DFT results

Formula	Space group	Case	Method	Remark	Result	experiment
BaPtSi$_3$	I4mm	neutral C$_{\mathrm{i}}$, 25-site supercell, all Δμ = 0 relative to the elemental phases	r²SCAN+rVV10	doubtful: it includes the strain energy of another functional's geometry	formation enthalpy 1.28 eV	-
HfSeTe	P3m1	two-dimensional structure, 3-layer	rSCAN	-	electronic density of states near the Fermi level (within about 0.2 eV) 0.144 states/eV per atom	-
Li$_3$Ga$_2$AlO$_6$	C2/m	-	DFT (PBE)	doubtful: it includes the strain energy of another functional's geometry	E$_{form}$ -2.17 eV/atom	-
RuCuAl$_4$	R$\bar{3}$m	-	DFT-LDA	-	atomic volume 15.9 A^3/atom	-
ordered GaP$_{0.5}$As$_{0.5}$	C2	-	DFT-LDA	-	computed width of the largest electronic gap close to E$_F$ 0.574 eV; computed occupied-unoccupied gap 0.574 eV	GaP0.5As0.5 (alloy, F-43m): band gap 2.0 eV (300 K)
LaCoAl$_4$	Pmma	neutral Al$_{\mathrm{Co}}$, 24-site supercell, all Δμ = 0 relative to the elemental phases	PET-OMat-S (machine-learned potential)	-	formation enthalpy 2.32 eV	-
WFeCo2P2	Pmn21	(100) surface, 7.2 Å film	DFT (PBEsol)	-	net magnetic moment μ 0.28 μB per atom	-
Ba$_2$SrZr$_2$SnO$_9$	Cmmm	-	rigid-ion Morse (force field)	-	bulk modulus K 171 GPa	-
FeSb$_2$ (010)	Pnnm	13.0 Å thick	DFT (PBE)	-	surface energy γ 0.92 J m-2	-
InBiBr$_6$	-	two-dimensional structure	PBE+D3	-	maximum phonon frequency at Γ (simulation cell) 199.8 cm⁻¹	-
PbGe$_7$	P3m1	neutral F$_{\mathrm{i}}$, supercell of 32 atoms	DFT-LDA	-	electronic density of states near the Fermi level (within about 0.4 eV) 0.153 states/eV per atom	-
Si2N2O	Cmc21	(110) surface, 9.4 Å film	HSE06@PBE	-	computed energy band gap 5.17 eV	-
ZrTiW$_2$N$_2$ (010)	Amm2	14.1 Å thick	r2SCAN meta-GGA	doubtful: it includes the strain energy of another functional's geometry	surface energy γ 2.18 J m-2	-
Al2In6Sb7As	Cm	-	LAK	doubtful: it includes the strain energy of another functional's geometry	energy of mixing ΔE$_{mix}$ (reference states: In$_8$Sb$_7$As and Al$_8$Sb$_7$As, both in space group Fmm2) 7.227 meV atom⁻¹	-
IrPdGe	P4/nmm	neutral Ge$_{\mathrm{Pd}}$, supercell of 24 atoms	r2SCAN meta-GGA	doubtful: the cell's symmetry or starting geometry may have kept it from a lower structure	max. displacement of host atoms 0.346 Å	-
akimotoite (MgSiO$_3$)	-	(0001) slab, 4.6 Å thick	HSE06@PBE	-	computed energy band gap 4.67 eV	bulk MgSiO3 (enstatite, Pbca): band gap 8.8 eV (300 K, normal-incidence specular reflectance)
GaAl$_2$As$_3$	-	(100) surface slab, ~8 Å thick ({110} of the parent cubic lattice)	HSE06@PBE	-	computed energy band gap 1.83 eV	-
Bi3SbS3Te3	-	sheet	HSE06@PBE	-	computed width of the largest electronic gap close to E$_F$ 1.284 eV; computed occupied-unoccupied gap 1.284 eV	-
YSc2In3N6	Cm	neutral In vacancy (site 2 of 3), 24-atom cell	HSE06+D3(BJ)	doubtful	net spin magnetization integrated over the cell 3 Bohr magnetons	-
Al (111)	Fm$\bar{3}$m	14.0 Å thick	WC	-	E$_{vac}$ − E$_F$ 4.07 eV	work function 4.25 eV (fcc, (111) face)
GeTe	-	(11-20) film, about 8 Å thick	rev-vdW-DF2	-	E$_{vac}$ − E$_{VBM}$ 4.97 eV	-
Ba4HfZrPb2O12	I4/mmm	-	DFT (PBEsol)	-	theoretical density 7.879 g/cm3; ⟨d$_{NN}$⟩ 2.264 Å; cell length a 5.975 Å; cell length c 16.83 Å; average bond length from Zr to its 6 closest atoms 2.098 Å; average bond length from Hf to its 6 closest atoms 2.086 Å	-
Ga$_3$BP$_4$	P$\bar{4}$3m	-	PET-MAD-S 1.6 (machine-learned potential)	-	G$_{Hill}$ 66.03 GPa; modulus of elasticity (Hill average) 160.9 GPa; maximum phonon frequency at Γ (simulation cell) 573.8 cm⁻¹; energy of mixing ΔE$_{mix}$ (reference states: GaP and BP, both in space group F$\bar{4}$3m) 137.6 meV atom⁻¹; Poisson's ratio from the Hill-averaged bulk and shear moduli 0.218; empirically estimated Vickers hardness 9.970 GPa	-
RuPt$_2$NiAl$_4$	Pmmm	-	r2SCAN meta-GGA	-	atomic volume 13.4 A^3/atom	-
SrLaI$_4$	-	(001) surface slab, ~9 Å thick	DFT (PBE)	-	E$_{vac}$ − E$_F$ 2.46 eV	-
Te	-	(001) surface slab, ~10 Å thick	DFT (PBE)	-	E$_{vac}$ − E$_F$ 4.45 eV	-
Pt4SSe7	Pm	sheet, 1 layer	PBE+D3(BJ)	-	⟨d$_{NN}$⟩ 2.477 Å; thickness t measured between outermost atomic centres 2.688 Å; cell length a 6.381 Å; lattice constant b 7.368 Å	-
Ba$_6$SnSiO$_{10}$	I$\bar{4}$2m	-	DFT (PBEsol)	-	maximum phonon frequency at Γ (simulation cell) 836.7 cm⁻¹	-
Y$_2$Hf$_2$ZrTi$_3$	Fmm2	-	PW91	doubtful: it includes the strain energy of another functional's geometry	E$_{form}$ 0.15 eV/atom	-
B3 TiC (110)	-	11.7 Å thick	DFT (PBE)	-	CBM depth below vacuum 3.35 eV	-
CaHgF$_2$I$_2$ (11$\bar{2}$0)	R$\bar{3}$m	3.9 Å thick	DFT (PBEsol)	-	surface energy γ 0.09 J m-2	-
ordered Hf$_{0.4}$Ti$_{0.6}$C	R$\bar{3}$m	-	DFT (PBEsol)	-	electronic density of states near the Fermi level (within about 0.4 eV) 0.170 states/eV per atom	-